MgAlB4 (P6/mmm): calculated and measured properties

Lattice constant c: calculated: DFT (r2SCAN) 6.703 Å | lab: 6.712 Å (16 K, synchrotron X-ray powder diffraction); 6.711 Å (powder XRD)
Lattice constant a: calculated: DFT (r2SCAN) 3.029 Å | lab: 3.044 Å (16 K, synchrotron X-ray powder diffraction); 3.047 Å (298 K, synchrotron X-ray powder diffraction); 3.052 Å (powder XRD)